Calculated properties

crystal  symmetry  system  functional  remark  result  measured
Tl2CsScF6  I4/m  -  r2SCAN meta-GGA  -  lattice parameter along the a axis 6.462 angstrom; lattice parameter c 9.657 angstrom; density 5.770 g/cm³; average distance from each atom to its closest neighbor 2.261 angstrom; shortest F–neighbor distance in the first coordination shell 2.026 angstrom; maximum distance from F to its first-shell neighbors 2.028 angstrom  -
Au2Cu2InAg  I4mm, tetragonal  -  r2SCAN meta-GGA  -  ΔEf -0.02 eV per atom  -
BiAlO3  P4mm, tetragonal  -  MACE-MPA-0 (machine-learned potential)  -  cell volume per atom 12.4 Å³ per atom  -
ordered GaTe0.5Se0.5  P-6m2, hexagonal  -  PET-OMAD-S+D3(BJ) (machine-learned potential)  -  bulk modulus 37 GPa  -
Hf4ZrCN4  Imm2  -0.8% biaxial strain in the (001) plane  LAK  -  density of states within about 0.2 eV of the Fermi energy 0.271 states/eV per atom  -
IrNiGeSi  Pm, monoclinic  -  GGA-PBEsol  -  cell volume per atom 13.7 Å³ per atom  -
Pb3SnTi2O9  P4/mmm, tetragonal  -  PBE0  -  calculated energy band gap 3.71 eV  -
ordered W0.5Mo0.5  Imma, orthorhombic  -  DFT-LDA  -  density of states within about 0.2 eV of the Fermi energy 0.534 states/eV per atom  -
Nb3MoSe8  Pmm2  +3% biaxial strain in the (010) plane  r2SCAN meta-GGA  -  calculated energy band gap 0.00 eV  -
SnSi5C6  R3  -  GFN1-xTB (tight binding)  without LO-TO splitting  highest Γ-point phonon frequency 785 cm^-1  -
SnGe2Te3  P-3m1  -  r2SCAN meta-GGA  -  calculated energy band gap 0.00 eV  -
GeBi2Te4  -  nanosheet, uniaxial strain of -1% parallel to the shortest primitive vector  SCAN  -  electron effective mass m* 0.10 mₑ  -
cobalt(II) chloride (CoCl2)  -  nanosheet, uniaxial strain of +4% parallel to the shortest primitive vector  LDA (VWN)+U  -  magnetic moment 1.00 Bohr magnetons per atom  -
SnSi3CGe3  Pm, monoclinic  -  GGA-PBEsol  -  calculated energy band gap 0.00 eV  -
HfTiSe2Te2  P3m1  -1.5% biaxial strain in the (0001) plane, other dimensions held  r2SCAN+D3(BJ)  -  density of states within about 0.2 eV of the Fermi energy 0.247 states/eV per atom; strain energy 4.805 meV per atom; ⟨σ∥⟩ (tension positive) -1.735 GPa  -
ordered Sr0.5Ca0.5O  R-3m, rhombohedral  -2.4% uniaxial deformation along [0001]  r2SCAN meta-GGA  -  electron effective mass m* 0.54 mₑ  -
rhombohedral bismuth ferrite  -  at a pressure of 3 GPa  GGA-PBEsol  -  maximum local spin moment 3.881 μB  BiFeO3 (rhombohedrally distorted perovskite, R3c) at ambient pressure: ordered moment = 4.11 μB (single crystal, for Fe)
BaCaHf2O6  I-42m, tetragonal  in the unit cell of BaSrHf2O6  GGA-PBE  -  average distance from each atom to its closest neighbor 2.220 angstrom; average Ca-site bond length (12 nearest neighbors) 2.945 angstrom  -
AuZn3  Pm-3m, cubic  -  GGA-PBEsol  -  bulk modulus 118 GPa  -
ordered W0.5Mo0.5N  P-3m1, trigonal  uniaxial ε_[0001] = +3%, ε⊥ = 0  GGA-PBE  -  average distance from each atom to its closest neighbor 2.208 angstrom; shortest N–neighbor distance in the first coordination shell 2.204 angstrom; maximum distance from N to its first-shell neighbors 2.221 angstrom  -
face-centered cubic nickel  -  nonmagnetic calculation  RPBE  -  cell volume per atom 11.1 Å³ per atom  Ni (Fm-3m): volume = 10.94 Å³/atom (diffraction)
Cr3SnN  R-3m  -  GGA-PBE  -  calculated energy band gap 0.00 eV  -
ordered Ge2.5Si0.5N4  I-4, tetragonal  biaxially strained by -2.4% in the (001) plane  PBE0@PBE  -  calculated energy band gap 4.72 eV  -
SnCdO2  P4mm, tetragonal  -  HSE06@PBE  -  calculated energy band gap 1.12 eV  -
RuPt  P-6m2, hexagonal  at a pressure of 6 GPa  rev-vdW-DF2  -  density of states within about 0.2 eV of the Fermi energy 1.381 states/eV per atom; ⟨vF⟩ 3.635 10⁵ m/s  -
D022 VNi3  I4/mmm, tetragonal  at a pressure of 16 GPa  GGA-PBE  -  calculated energy band gap 0.00 eV  -
cubic perovskite cesium calcium fluoride  -  biaxially strained by -2% in the (001) plane  GGA-PBEsol  -  density 4.357 g/cm³; average distance from each atom to its closest neighbor 2.394 angstrom; shortest Ca–neighbor distance in the first coordination shell 2.198 angstrom; maximum distance from Ca to its first-shell neighbors 2.267 angstrom; strain along the (001) plane normal 1.063 %  -
Mo2Ni6Ge3  Pmmn, orthorhombic  -  GGA-PBE  -  magnetic moment 0.00 Bohr magnetons per atom  -
magnesium chloride (MgCl2)  Pnnm, orthorhombic  -  DFT-LDA  -  lowest zone-center optical phonon frequency (negative if imaginary) 74.82 cm^-1  -
Mg3CdZn4O8  Pm, monoclinic  +3% equibiaxial strain in (001), other strain components zero  GGA-PBE  -  average distance from each atom to its closest neighbor 2.039 angstrom; shortest Mg–neighbor distance in the first coordination shell 1.973 angstrom; maximum distance from Mg to its first-shell neighbors 2.073 angstrom  -
Ti2Pt2SiGe  P-4m2, tetragonal  -2.4% uniaxial deformation along [100]  HSE06 hybrid DFT  -  calculated energy band gap 1.51 eV  -
CaPbHf2O6  P4/mmm, tetragonal  -  HSE06 hybrid DFT  -  calculated energy band gap 4.44 eV  -